DFT results

Compound & Symmetry & Case & Theory & Remark & Result & measured \\
\hline
SnAl5Sr5 & P-6m2, hexagonal & Hg_Al center (3-fold site), 1 in 20 & OFR2 & - & density of states within about 0.4 eV of the Fermi level 0.404 states/eV per atom & - \\
Al2SrBa & Cmcm, orthorhombic & (110)-oriented surface, 13.1 Å film & DFT-r2SCAN & - & density of states within about 0.2 eV of the Fermi level 0.901 states/eV per atom & - \\
HfCoFeSi2 & I-4m2, tetragonal & (100)-oriented surface, 7.5 Å film & PET-OMat-S (machine-learned potential) & - & surface energy 2.46 J/m2 & - \\
Sn2Cu & Fm-3m, cubic & Pb_Sn center, 1 in 16 & MACE-MPA-0 (machine-learned potential) & - & substitution energy 0.19 eV & - \\
Ni4CrZr & F-43m, cubic & Nb_Zr center, 1 in 4 & DFT-HSE06 & not the ground state & density of states within about 0.4 eV of the Fermi level 0.446 states/eV per atom; spin polarisation near the Fermi level -10.76 %; net spin moment of the cell 25.13 μB; largest spin moment on one atom 3.858 μB & - \\
ZnPdRhFe & F-43m, cubic & - & DFT-PBEsol & - & formation energy -0.24 eV/atom & - \\
Pt6CrSb & P4/mmm, tetragonal & neutral v_Sb center, 32-atom cell & DFT-r2SCAN & - & density of states within about 0.4 eV of the Fermi level 0.984 states/eV per atom; spin polarisation near the Fermi level 38.71 %; largest spin moment on one atom 3.327 μB & - \\
HfMgN2 & P3m1, trigonal & - & DFT-HSE06 & doubtful & mean electron effective mass 0.74 m_e & - \\
palladium & - & Re_Pd center, 12.5% Re & HISS & - & density of states within about 0.4 eV of the Fermi level 0.623 states/eV per atom; spin polarisation near the Fermi level 15.31 %; largest spin moment on one atom 2.332 μB & - \\
NiCaSi3 & I4mm, tetragonal & (100)-oriented surface, 6.1 Å film & DFT (LDA) & - & work function 4.03 eV & - \\
CrMoWC3 & P3m1, trigonal & (11-20)-oriented surface, 8.5 Å film & DFT-r2SCAN & - & work function 4.42 eV & - \\
barium metatitanate & C2/m, monoclinic & - & DFT-HSE06 & - & volume 16.5 Å³/atom & BaTiO3 (R3m): volume = 12.84 Å³/atom (diffraction) \\
TlHg2La & Fm-3m, cubic & neutral Tl_La center, 32-atom cell, from the pure elements & PET-OMat-S (machine-learned potential) & - & formation energy 1.73 eV & - \\
HfPtSe2Te2 & P-3m1 & neutral Hf vacancy, 24-atom cell, from the pure elements & r2SCAN+rVV10 & - & formation energy 4.62 eV & - \\
ThRuSi3 & I4mm & - & DFT-HSE06 & - & theoretical band gap 0.00 eV & - \\
orthorhombic antiperovskite Ba3SiO & - & (001)-oriented surface, 3.7 Å film & HISS & - & theoretical band gap 0.31 eV & bulk Ba3SiO (orthorhombic inverse perovskite, Pnma): band gap = 0.62 eV (ceramic, 300 K, diffuse reflectance) \\
Pd3Co & P4/mmm, tetragonal & (110)-oriented surface, 3.8 Å film & DFT-r2SCAN & - & work function 4.91 eV & - \\
Ba2RhPdGa & P4/nmm & Rb substituting for Ba (10-fold site), 25% Rb & v2-sregTM & - & density of states within about 0.4 eV of the Fermi level 0.465 states/eV per atom & - \\
CuPb2O3 & Immm, orthorhombic & - & HSE12 & doubtful: the cells may be in different spin or electronic states, so their differences needn't come from the stated change & theoretical band gap 0.00 eV & - \\
Ir3Ru & Pm-3m, cubic & - & DFT-HSE06 & - & theoretical band gap 0.00 eV & - \\
BSF & Amm2, orthorhombic & neutral Li_i center, 24-atom cell & HSE06+D3(BJ) & doubtful & net spin moment of the cell 0.250 μB; largest spin moment on one atom 0.035 μB & - \\
Rh5Ti & Cmmm, orthorhombic & (100)-oriented surface, 7.6 Å film & BLYP & - & density of states within about 0.2 eV of the Fermi level 1.345 states/eV per atom & - \\
Zn5PdMg2 & I4/mmm, tetragonal & Cu_Mg center, 1 in 8 & DFT-HSE06 & doubtful: the k-mesh, or the interpolation on it, may be too coarse & substitution energy 0.04 eV & - \\
Ni4Ti4Ge3Si & Pm, monoclinic & Zn_Ni center (site 1 of 4), 1 in 8 & DFT-r2SCAN & - & lattice constant a 6.212 Å; lattice constant b 3.726 Å; lattice constant c 7.104 Å; mean distance from the doped site to its 12 nearest neighbours 2.704 Å; change in volume per atom 1.344 % & - \\